According to r²SCAN, Sc5RhIr4 (P4/mmm) has an atomic volume of 16.6 Å^3/atom.
According to r²SCAN, TiGeAs (P4/nmm) has an atomic volume of 16.6 Å^3/atom.
According to r²SCAN, Li3Mg5SnAs3 (R3m) has an atomic volume of 21.2 Å^3/atom.
According to r2SCAN+rVV10, ordered NaInSe1.5S0.5 (C2) has an atomic volume of 28.4 Å^3/atom.
At the r²SCAN level, Sc3MgO (Cmmm) shows an atomic volume of 18.3 Å^3/atom.
At the r2SCAN+rVV10 level, CoTe2 (P63mc) shows an atomic volume of 23.0 Å^3/atom. In experiments on CoTe2 (Pnnm), the volume is 21.60 Å³/atom (diffraction).
At the r²SCAN level, Mg4PdAu5 (C2/m) shows an atomic volume of 17.1 Å^3/atom.
At the r2SCAN+rVV10 level, ordered TlBr0.75Cl0.25 (P2/c) shows an atomic volume of 35.0 Å^3/atom.
At the r²SCAN level, Pd6InGe (P4/mmm) shows an atomic volume of 15.4 Å^3/atom.
At the r2SCAN+rVV10 level, C14H8N2O8 (Aea2) shows an atomic volume of 9.8 Å^3/atom.
At the r²SCAN level, yttrium orthotantalate (P21/c) shows an atomic volume of 13.1 Å^3/atom. In the lab, YTaO4 (P2/c) shows a volume of 12.21 Å³/atom (diffraction).
At the r²SCAN level, Sr3Rh7Cu2 (R-3m) shows an atomic volume of 17.8 Å^3/atom.
At the r2SCAN+U level, MgMnO3 (Pnma) shows an atomic volume of 9.1 Å^3/atom.
At the r²SCAN level, Mn4Co8GaSi3 (R-3m) shows an atomic volume of 11.0 Å^3/atom.
According to r²SCAN, HfCo4Zn (F-43m) has an atomic volume of 12.8 Å^3/atom.
At the r²SCAN level, WPt5Cu4 (P4/mmm) shows an atomic volume of 13.8 Å^3/atom.